Crystal	Symmetry	lab value	Functional	Remark	Theoretical bandgap energy [eV]
HoTiGe	P4/nmm	-	r2SCAN	4f levels left out	0.00
InGa2Te3	C2/m	-	HSE06	-	1.86
GeSiS4	I-4	-	HSE06	-	3.48
ScSbS3	P21/m	-	an optimally tuned hybrid with spin-orbit coupling	-	1.53
Zr3Zn3O	Fd-3m	-	r2SCAN	-	0.00
CdGa4Sb4Se	R3m	-	HSE06	-	0.80
LaTeI	Pmmn	-	HSE06	-	2.65
SrSn3Se4	R3m	-	HSEsol	-	0.43
BaSiN2	Cmce	optical gap 4.1 eV (roughly, at an unstated temperature)	HSE06	-	4.14
Bi2Sb2Te3Se3	R3m	-	HSE06	-	0.54
Na2GeS3	P21/c	-	HSE06	-	3.65
Mg2GeSiN4	Pmn21	-	G0W0 with spin-orbit coupling	-	4.54
ZnGa3ON3	Pmn21	-	HSE06	-	2.78
Sr2InTaO6	I4/m	Sr2InTaO6 (P21/c): band gap 3.84 eV (powder, diffuse reflectance)	HSE06	-	5.95
Pb2YSbO6	C2/c	-	HSE06	-	3.92
SnO	Pca21	SnO (P4/nmm): band gap 0.7 eV (indirect, optical absorption)	HSE06	-	2.26
Bi5Nb3O15	Pnc2	-	HSE06	-	2.56
Cu2CdSiSeS3	Cm	-	HSE06	-	2.11
perovskite CaSnO3	-	optical gap 4.44 eV (at an unstated temperature)	evGW0	-	5.01
Ga7AlSb8	F-43m	-	HSE06	-	0.93
Li2Cr2O7	C2/c	-	GW (G0W0 from r2SCAN)	-	4.81
Al4SiO8	C2/m	Al4SiO8 (mullite, Pbam): band gap 7.7 eV (single crystal, electron energy loss)	HSE06	-	6.68
RaRhP	P213	-	r2SCAN	-	0.00
Rb2SeS2	Cmc21	-	HSE06	-	2.06
Li2MnSnO4	Pc	-	HSE06	-	2.52
Mg2PN3	Cmc21	band gap 5.3 eV (powder, N K-edge X-ray emission and absorption spectroscopy)	an optimally tuned hybrid	-	5.96
MoTeSe	Cm	-	HSE06	-	1.29
Ba6Ga2O	P21/c	-	HSE06	-	0.00
BiS2	C2/m	band gap 1.1 eV (monoclinic high-pressure phase, powder, UV-Vis-NIR spectroscopy)	HSE06	-	1.71
In3GaSb4	P-43m	-	HSEsol	-	0.44
Ag2ZrTeO6	R-3	-	PBE0	-	4.27
PbCu2TeSe2	Cmc21	-	HSE06	-	0.00